Computed values

formula & space group & measured & functional & result \\
\hline
sodium monouranate & Pbca & - & HSE & computed Eg (direct) 4.08 eV \\
beryllium nitride & P63/mmc & Be3N2 (Ia-3): band gap 3.8 eV (film, ellipsometry) & HSE & computed Eg (direct) 6.16 eV \\
Sb3 Se6 Y1 & P21/m & - & HSE & computed Eg (direct) 1.22 eV \\
Ca2 La1 O6 Ta1 & P21 & - & HSE & computed Eg (direct) 6.06 eV; computed SOC-corrected band gap 5.89 eV \\